formula; symmetry; case; method; remark; result; experimental value
IrSn2; No. 225; vanadium incorporated on the tin sublattice, 1-in-16 replacement; PBEsol+DMFT; -; "largest local d moment surviving at long times in the paramagnet 0.316 μB; largest equal-time local magnetic moment of any d shell 1.889 μB"; -
(100)-oriented La2Ni2Sn surface; No. 127; 7.5 Å thick; HSE12; -; calculated bandgap energy 0.00 eV; -
ordered GaAs0.5Sb0.5; No. 1; Ge_{Ga} center (site 8 of 8), 1-in-16 replacement; r2SCAN; -; "lattice parameter a 4.202 Å; lattice parameter b 7.238 Å; lattice parameter c 14.47 Å; avg. dopant–NN distance (4 neighbors) 2.592 Å; ΔV_atom/V_atom 1.124 %"; -
(110)-oriented half-Heusler ZrNiGe surface; -; 10.3 Å thick; r2SCAN+rVV10; -; γ_surf 2.51 J/m^2; -
ZrRhPdAu; No. 47; Ag_{Pd} center, 1-in-8 replacement; PBEsol; -; energy of substitution 1.67 eV; -
(11-20)-oriented LuLaO2 surface; No. 166; 8.4 Å thick; WC; doubtful: it includes the strain energy of another functional's geometry; γ_surf 1.71 J/m^2; -
Sc3Rh4Zn; No. 166; -; r2SCAN; doubtful: the k-mesh, or the interpolation on it, may be too coarse; D(E) averaged from about 0.4 eV below to about 0.4 eV above EF 0.305 states/eV per atom; -
InGa7N7As; No. 6; V_{N}^× center (site 3 of 7), 32-site supercell; r2SCAN; -; D(E) averaged from about 0.4 eV below to about 0.4 eV above EF 0.109 states/eV per atom; -
Si7C; No. 6; -; r2SCAN; -; D(E) averaged from about 0.4 eV below to about 0.4 eV above EF 0.071 states/eV per atom; -
Co2NiCu; I-4m2; (100) surface, 7.0 Å film; HSE06; -; magnetization M 1.15 μB per atom; -
H4NI; P4/nmm; Te substituting for I, 1 in 8; DD-r2SCANH; -; "calculated occupied-unoccupied gap 2.580 eV; total spin moment per cell 1 μB; largest local spin magnetic moment μ_spin 0.583 μB"; -
(110)-oriented cubic lithium sulfide surface; -; 16.0 Å thick; WC; doubtful: it includes the strain energy of another functional's geometry; γ_surf 0.57 J/m^2; -
Sc2TiInO; P4/mmm; Sn substituting for Ti, 1 in 6; r2SCAN; doubtful: two programs disagree under PBEsol; "D(E) averaged from about 0.4 eV below to about 0.4 eV above EF 0.649 states/eV per atom; largest local spin magnetic moment μ_spin 1.288 μB"; -
fcc iron; -; Sb_{Fe} center, 1-in-27 replacement; PBEsol; doubtful; energy of substitution 0.35 eV; -
ZrRhAs; No. 216; -; WC; doubtful: it includes the strain energy of another functional's geometry; formation energy per atom -1.03 eV/atom; -
Co2ZrGe2; No. 69; -; HISS+SOC; -; D(E) averaged from about 0.4 eV below to about 0.4 eV above EF 0.304 states/eV per atom; -
(001)-oriented ruthenium dioxide surface; No. 12; 10.8 Å thick; r2SCAN; -; "average nearest-neighbor distance 1.923 Å; slab thickness between the outermost nuclei 11.02 Å; closest atom–atom distance 1.887 Å"; -
LiTaF6; R-3; Zn substituting for Li, 1 in 4; HSE06; -; "calculated max. energy gap near EF 7.220 eV; calculated occupied-unoccupied gap 0.069 eV; total spin moment per cell 1 μB; largest local spin magnetic moment μ_spin 0.271 μB"; -
rock-salt tin selenide; -; -; PBEsol; -; bulk modulus B 55 GPa; SnSe (alpha-SnSe, GeS type, orthorhombic Pnma): bulk modulus = 31.1 GPa (synchrotron powder XRD in DAC)
L12 MnPt3; -; Si_{Mn} center, 1-in-8 replacement; PET-OMat-S (machine-learned potential); -; energy of substitution 0.15 eV; -
SrLa2RuO6; No. 148; -; r2SCAN; -; largest local spin magnetic moment μ_spin 1.347 μB; -
In2Ga4AlSb7; Imm2; neutral Al-on-In antisite, 28-atom cell; HSE12s; -; "calculated max. energy gap near EF 0.809 eV; calculated occupied-unoccupied gap 0.809 eV"; -
CaO3; -; (010)-cut slab, with a thickness of about 9 Å; HSE12s; -; conduction band minimum below the vacuum level 1.28 eV; -
ZrMoO5; No. 15; H_{O} center (site 2 of 3), 1-in-20 replacement; PBEsol; -; "calculated max. energy gap near EF 2.271 eV; calculated occupied-unoccupied gap 0.271 eV"; -
CaLa4N4; I4/m; (001) surface, 10.5 Å film; AM05; doubtful: it includes the strain energy of another functional's geometry; γ_surf 0.60 J/m^2; -
(010)-oriented Pb4O2SBr2 surface; No. 12; 6.1 Å thick; r2SCAN+rVV10; -; conduction band minimum below the vacuum level 3.53 eV; -
zirconium disilicide; No. 15; Sb_{Si} center (next to 2 Si and 6 Zr), 1-in-20 replacement; MVS; -; D(E) averaged from about 0.4 eV below to about 0.4 eV above EF 0.275 states/eV per atom; -
CsFeMo2O8; No. 164; -; HSE06; not the ground state; "calculated max. energy gap near EF 3.645 eV; calculated occupied-unoccupied gap 3.645 eV; largest local spin magnetic moment μ_spin 4.204 μB"; -
La2Au3Ag; No. 69; -; SG4; -; D(E) averaged from about 0.4 eV below to about 0.4 eV above EF 0.738 states/eV per atom; -
In2AlNAs2; P3m1; (11-20) surface, 5.9 Å film; HSEsol; doubtful: it includes the strain energy of another functional's geometry; γ_surf 0.68 J/m^2; -
ordered In0.25Ga0.75As0.5Sb0.5; No. 5; -; evGW@r2SCAN; -; "calculated max. energy gap near EF 0.735 eV; calculated occupied-unoccupied gap 0.735 eV"; -
(010)-oriented lead hafnate surface; No. 11; 5.1 Å thick; PBEsol; -; γ_surf 0.95 J/m^2; -